Calculated properties

GaB₂N₂P (Cm, #8) by rVV10 -> V/N 13.8 Å³/atom
Hf₆TaSi₇ (C2/m, #12) by PET-OMat-S (machine-learned potential) -> V/N 18.9 Å³/atom
Li₂GaAlO₄ (C2/m, #12) by PBE+D3 -> V/N 8.5 Å³/atom
TiTaW₂N₄ (P2/m, #10), at 2.5 GPa by PET-OMat-S (machine-learned potential) (remark: doubtful: it relaxed to a cell whose proportions differ from the given one's by over 8%) -> V/N 10.2 Å³/atom
BaCaTi₂O₆ (Fm3̄m, #225), +0.75% biaxial strain in the (111) plane by r²SCAN -> V/N 12.3 Å³/atom
W₂Mo₂S₃Se₅ (P3m1, #156), at 4 GPa by DFT-LDA -> V/N 17.6 Å³/atom
ordered AlAs₀.₂₅P₀.₇₅ (P4̄3m, #215), +1.5% biaxial strain in the (111) plane by GGA-PBE -> V/N 22.0 Å³/atom
NiCu7 (C2/m) by PET-OMat-S (machine-learned potential) -> V/N 11.6 Å³/atom
Y₂Sc₃InN₆ (Cm, #8), -3.6% biaxial strain in the (001) plane by GGA-PBE -> V/N 12.2 Å³/atom
Gd₂Mo₂O₇ (Fd3̄m, #227), +0.5% uniaxial strain along [001] by PET-OMat-S (machine-learned potential) -> V/N 13.1 Å³/atom
WSe₃ (P6/mmm, #191) by r2SCAN+D3(BJ) -> V/N 31.8 Å³/atom
HfW₂TiO₈ (Cmm2, #35), +1.5% biaxial strain in the (001) plane by PET-OMAD-S (machine-learned potential) -> V/N 11.5 Å³/atom
ordered Mg₀.₅Zn₀.₅Te (P3m1, #156), +1.2% biaxial strain in the (0001) plane by DFT-LDA -> V/N 30.7 Å³/atom
LaRbO₂ (R3̄m, #166), at 10 GPa by revPBE+D3(BJ) -> V/N 20.3 Å³/atom [experimental value: LaRbO2 (R-3m) at ambient pressure: volume 19.82 Å³/atom (diffraction)]
CaTiO₃ (R3m, #160) by GGA-PBE -> V/N 12.0 Å³/atom [experimental value: CaTiO3 (Pnma): volume 11.18 Å³/atom (298 K, diffraction)]
A15 Ti₃Sb, -1.6% uniaxial strain along [001] by SevenNet-0 (machine-learned potential) -> V/N 17.7 Å³/atom [experimental value: unstrained Ti3Sb (Pm-3n): volume 17.76 Å³/atom (diffraction)]
CaCuOTe (Pmmm) by SevenNet-l3i5 (machine-learned potential) -> V/N 22.5 Å³/atom
WTiC₂ (P6̄m2, #187) by PET-OMat-S (machine-learned potential) -> V/N 12.1 Å³/atom
ordered Mg₀.₅Zn₀.₅O (Pmc2₁, #26), +1.6% uniaxial strain along [100] by GGA-PBEsol -> V/N 11.9 Å³/atom
Ba₂InNbO₆ (P4/mmm, #123), +1% biaxial strain in the (001) plane by GGA-PBEsol -> V/N 14.4 Å³/atom
cubic perovskite LaAlO₃, +2% uniaxial strain along [110] by GGA-PBEsol -> V/N 10.8 Å³/atom [experimental value: unstrained LaAlO3 (Pm-3m): volume 11.11 Å³/atom (diffraction)]
AlNbC₂ (P6₃mc, #186) by PET-OMAD-S (machine-learned potential) -> V/N 13.0 Å³/atom
Au₂Al₂Se₃Te (C2, #5) by BLYP+U -> V/N 28.7 Å³/atom
K₃NaLi₄S₄ (P4̄3m, #215) by GGA-PBE -> V/N 24.8 Å³/atom